## rhombohedral InAlS3 in R32
MACE-MPA-0 (machine-learned potential) results
remark: without LO-TO splitting
highest optical phonon frequency at Γ: 337 cm-1

## monoclinic Ta2MoReS8 in Cm, +2.4% biaxial strain in the (100) plane, other dimensions held
PBE+D3(BJ) results
energy relative to the unstrained structure: 15.69 meV per atom
mean in-plane stress (negative in compression): 5.932 GPa

## tetragonal KHgH2S2 in P-4m2, at 8 GPa
PBEsol results
unit-cell edge length a: 5.228 Å
lattice parameter c: 3.399 Å
ρ: 5.467 g cm⁻³
⟨dNN⟩: 1.817 Å
⟨dNN⟩ (Hg site, 8-fold coordination): 2.814 Å

## wurtzite ZnS in P63mc, +2% biaxial strain in the (10-10) plane, other dimensions held
PBE results
⟨dNN⟩: 2.380 Å
d_min(Zn–first shell): 2.380 Å
largest Zn–ligand distance in the first coordination shell: 2.402 Å

## wurtzite InAs
PBE results
remark: without LO-TO splitting
highest optical phonon frequency at Γ: 203 cm-1
experiment: InAs (P63mc): highest zone-centre phonon 217.2 cm⁻¹ (nanostructure, 78 K, Raman scattering)

## tetragonal ordered In0.5Ga0.5Te in I4cm
SCAN results
density of electronic states g(E) within roughly 0.2 eV on either side of the Fermi level: 0.060 states/eV per atom

## hexagonal NaScF4 in P-6
PBEsol results
remark: doubtful
directionally averaged hole effective mass (harmonic mean): 5.799 mₑ

## α′-Ag3In in Pm-3m, +1.5% biaxial strain in the (110) plane
PBEsol results
volume per atom: 18.0 Å³/atom
experiment: unstrained Ag3In (Pm-3m): volume 17.79 Å³/atom (diffraction)